Calculated properties

Q: What does DFT-PBEsol give for Au1 Bi1 Rb2 (Cmcm)?
A: The bulk modulus is 14 GPa.

Q: What does DFT-PBEsol give for a sheet of I3 Y1 (in the NpI₃ lattice)?
A: The electron affinity is 3.81 eV.

Task: estimate the r2SCAN+rVV10 result for r-BN (R3m) (+4.5% shear strain between [1-100] and [11-20]).
Answer: mean distance to the nearest neighbour 1.427 Å, shortest distance from B to its first shell of neighbours 1.427 Å and longest distance from B to its first shell of neighbours 1.461 Å

Q: What does rMS-RPBEl give for Ge1 Mn1 O8 Sb2 (Cmmm) (remark: not the ground state)?
A: The magnetic moment is 0.40 μB per atom.

Experiment gives unstrained TiCr2 (P63/mmc) a volume of 14.05 Å³/atom (diffraction).
Q: What does PET-OMat-S (machine-learned potential) give for C14 Laves phase TiCr₂ ((0001) biaxial strain, ε = -1%)?
A: The volume is 13.3 Å³ per atom.

Task: estimate the TPSSh result for KAuCl4 (C2/c).
Answer: calculated band gap 2.82 eV

Task: estimate the DFT-HSE06 result for Cu1 La3 S7 Zr1 (P6₃).
Answer: calculated band gap 2.83 eV

Q: What does GW (G0W0 from HSE06) give for ScBiO4 (Cmmm) (+1% biaxial strain in the (010) plane, other dimensions held)?
A: The calculated band gap is 2.17 eV.

Task: estimate the DFT (LDA) result for CsRbAg6Te4 (C2/m).
Answer: calculated smallest direct gap 2.115 eV

Task: estimate the GFN1-xTB (tight binding) result for Co2 Mo1 Ni1 Si5 (Cm) (uniaxial strain ∥ [001]: +0.5%).
Answer: volume 14.9 Å³ per atom

Q: What does DFT-HSE06 give for N4 Nb1 O2 Ta1 Y2 (Pm)?
A: The lattice constant a is 5.783 Å, the lattice constant b is 3.640 Å, the lattice constant c is 6.145 Å, the density is 6.928 g/cm³, the mean distance to the nearest neighbour is 2.018 Å and the β of the conventional cell is 90.26 °.

Task: estimate the DFT-PBEsol result for Mo1 N4 Na2 Si1 (I4̄).
Answer: electron effective mass 1.51 electron masses

Task: estimate the DFT-PBEsol result for scheelite CaWO₄ (uniaxial strain ∥ [001]: +1.5%).
Answer: energy relative to the unstrained cell 0.693 meV/atom and uniaxial stress, positive in tension 1.573 GPa

Q: What does DFT-PBEsol give for LaSiO (C2/m) (on the lattice of GdSiO)?
A: The mean distance to the nearest neighbour is 2.313 Å and the mean distance from the La site to its 4 nearest neighbours is 2.305 Å.

Q: What does DFT (LDA) give for a sheet of Cl1 O1 V1?
A: The density of states within about 0.2 eV of the Fermi level is 1.004 states/eV per atom, the spin polarisation near the Fermi level is 100 % and the largest spin moment on one atom is 1.665 μB.

Measurements on As2 O8 Sr3 (R-3m) find a formation enthalpy of -800.7 kcal/mol (single crystal, 298 K).
Q: What does DFT-r2SCAN give for As2 O8 Sr3 (R3̄m)?
A: The formation energy is -2.55 eV per atom.

Experiment gives CH4N2S (Pnma) a volume of 11.27 Å³/atom (diffraction).
Q: What does HSE06+D3 give for thiourea (CH₄N₂S) (Pnma)?
A: The volume is 10.8 Å³ per atom.

Q: What does PBEsol+D3 give for C1 S2 (Cmce) (under 2 GPa)?
A: The electron effective mass is 0.77 electron masses.

Q: What does SevenNet-l3i5 (machine-learned potential) give for Cs1 K1 Na1 P1 (P3̄m1)?
A: The shear modulus (Hill average) is 9.92 GPa, the Young's modulus (Hill average) is 24.94 GPa, the elastic constant C11 is 29.52 GPa, the elastic constant C12 is 11.19 GPa, the elastic constant C13 is 9.58 GPa and the elastic constant C33 is 33.95 GPa.

Task: estimate the LAK result for C₅H₃I₂N (Fmm2).
Answer: calculated smallest direct gap 3.780 eV

Task: estimate the rMGGAC result for Cs3In3As2 (R-3m) (on the lattice of Cs3Li3As2).
Answer: density of states within about 0.2 eV of the Fermi level 0.930 states/eV per atom

Q: What does BEEF-vdW give for Co5 Ni1 Rh4 (P6̄m2) (uniaxial strain ∥ [112̄0]: +1%)?
A: The density of states within about 0.2 eV of the Fermi level is 1.263 states/eV per atom, the spin polarisation near the Fermi level is -14.10 % and the largest spin moment on one atom is 1.783 μB.

Task: estimate the DFT-r2SCAN result for tetragonal CsAuBr₃ perovskite (-2.4% biaxial strain in (001), no Poisson relaxation).
Answer: hole mass (harmonic mean over directions) 0.139 m_e, energy relative to the unstrained cell 6.588 meV/atom and mean in-plane stress, positive in tension -1.310 GPa

Q: What does PBEsol+DMFT give for ScMnSi (P4/nmm)?
A: The calculated band gap is 0.00 eV.

Task: estimate the DFT-PBEsol result for InBi2Se4 (Pbam).
Answer: calculated band gap 0.00 eV

Q: What does DFT-HSE06 give for C2 Pb1 Si1 Ti4 (P6̄m2)?
A: The density of states within about 0.2 eV of the Fermi level is 0.312 states/eV per atom.

Task: estimate the DFT-HSE06 result for S3 Sr1 (Aea2) ((001) biaxial strain, ε = +2.4%).
Answer: lattice constant a 7.154 Å, lattice constant b 8.271 Å, lattice constant c 7.056 Å, density 2.924 g/cm³, mean distance to the nearest neighbour 2.306 Å and shortest distance from Sr to its first shell of neighbours 3.050 Å

Task: estimate the DFT (LDA) result for Ca1 Hf9 Mg2 P3 (P3̄m1).
Answer: density of states within about 0.4 eV of the Fermi level 0.701 states/eV per atom

Task: estimate the DFT-HSE06 result for Al5 As1 Ga3 P7 (R3m) ((0001) biaxial strain, ε = +0.75%).
Answer: calculated smallest direct gap 2.579 eV, energy relative to the unstrained cell 1.141 meV/atom and mean in-plane stress, positive in tension 2.128 GPa

Task: estimate the AM05 result for As1 Cu2 Na1 Se4 (P4̄2m).
Answer: density of states within about 0.2 eV of the Fermi level 0.357 states/eV per atom

Task: estimate the DFT-PBEsol result for O12 Sc6 W1 (R3̄) (under 4.5 GPa).
Answer: hole mass (harmonic mean over directions) 1.160 m_e

Task: estimate the PET-OMAD-S (machine-learned potential) result for Ga2 Mo1 Ta2 (P4/mbm).
Answer: bulk modulus 196 GPa